DD-r2SCANH gives zircon-type VYO4 a calculated Eg^dir of 5.338 eV. Experiment gives VYO4 (I41/amd) a band gap of 3.8 eV.
N12 predicts that Ag2CaSrAsP [P-3m1, #164] (-1.5% isotropic strain within the (0001) plane) has a calculated band gap Eg of 0.0 eV.
HISS predicts that CoHgC4N4Se4 [I-4, #82] (-1.6% isotropic strain within the (001) plane) has a hole effective mass (harmonic mean over directions) of 2.643 m₀ and a highest spin moment of any atom of 2.619 μ_B.
HSE gives Zn3Be2Se3Te2 [Cm, #8] a density ρ of 5.181 g cm⁻³, a nearest-neighbor distance averaged over all atoms of 2.348 Å, an a of 13.26 Å, a cell length b of 4.003 Å, a cell length c of 9.771 Å and a β angle of the conventional unit cell of 119.2 °.
GGA-PBEsol gives NaLaNiCuAs2 [P-6m2] (-0.8% biaxial strain in the (0001) plane) a volume of 20 Å³ per atom.
r²SCAN predicts that Co6Hf4InMg3 [Pm, #6] has a mean distance d_avg of the 13 nearest atoms from the In site of 2.855 Å.
r2SCAN+D3(BJ) gives C8H7SbTe2 [P21, #4] (-1.5% isotropic strain within the (001) plane) a cell length b of 11.08 Å, a cell length c of 12.08 Å, a density ρ of 3.179 g cm⁻³ and a nearest-neighbor distance averaged over all atoms of 1.313 Å.
mTASK gives Ga6Sr4O12S [I-43m, #217] a threshold energy for strong absorption (10 per micrometer) of 6.531 eV, an optical reflectivity at a wavelength of 589 nm of 4.822 %, a real refractive index (589 nm) of 1.563, an extinction coefficient κ (λ = 589 nm) of 0.000, a real refractive index (193 nm) of 1.854 and an extinction coefficient κ (λ = 193 nm) of 0.138.
r²SCAN predicts that CoMnV6 [Cmmm, #65] (+0.75% isotropic strain within the (010) plane) has a density of electronic states g(E) within roughly 0.4 eV on either side of the Fermi level of 0.869 states/eV per atom, an energy relative to the unstrained structure of 1.972 meV/atom and a mean in-plane stress σ∥ (positive = tensile) of 3.280 GPa.
HISS predicts that Bi2TmO4Cl [P4/mmm, #123] has a highest spin moment of any atom of 1.949 μ_B.
GGA-PBEsol gives Y2SrH8 [P4/mmm, #123] a ΔEf of -0.4 eV per atom.
GFN1-xTB (tight binding) gives Nb10Ta [C2/m, #12] a volume of 19 Å³ per atom.
r2SCAN+D3(BJ) predicts that TaS2 [R-3m] has a volume of 20 Å³ per atom. As measured, TaS2 (Fmm2) has a volume of 35.06 Å³/atom (diffraction).
SCAN+rVV10 gives PTe [Cmcm, #63] a density of electronic states g(E) within roughly 0.2 eV on either side of the Fermi level of 0.441 states/eV per atom.
v2-sregTM predicts that AlAgSe2 [Ibam, #72] has a hole effective mass (harmonic mean over directions) of 1.139 m₀.
LDA gives C6H4Br2S [P21/c, #14] (1.5 GPa) a hole effective mass (harmonic mean over directions) of 1.938 m₀.
r2SCAN+SOC predicts that Zn6CuRuSr2 [C2/m, #12] has a density of electronic states g(E) within roughly 0.2 eV on either side of the Fermi level of 0.411 states/eV per atom.
MACE-MPA-0 (machine-learned potential) predicts that L10 AlTi (uniaxial strain ε = +2.25% along [110]) has an energy relative to the unstrained structure of 2.754 meV/atom and a σ (uniaxial, tension positive) of 2.470 GPa.
r²SCAN gives Ni2Pt2FeMn [P2, #3] a total magnetic moment per atom of 0.0 μ_B/atom.
r²SCAN gives Zn2Ni4Y2La [C2/m, #12] an a of 9.731 Å, a cell length b of 4.144 Å, a cell length c of 8.165 Å, a density ρ of 6.944 g cm⁻³, a nearest-neighbor distance averaged over all atoms of 2.565 Å and a β angle of the conventional unit cell of 97.70 °.
vdW-DF2 predicts that yavapaiite-type SrGeP2O8 [C2/m, #12] has a calculated band gap Eg of 3.5 eV.
LC-ωPBE gives CuLi2PS4 [Pc, #7] (using the Li2CuSbS4 cell parameters) a calculated Eg^dir of 8.534 eV.
GGA-PBEsol predicts that Nb2CoLaO7Br [P4/mmm, #123] (+1.5% biaxial strain parallel to (001), zero out-of-plane strain) has a total magnetic moment per atom of 0.3 μ_B/atom.
PBEsol+D3 predicts that PF3 [Ama2, #40] (-0.75% isotropic strain within the (100) plane) has an electron effective mass of 1.71 m₀.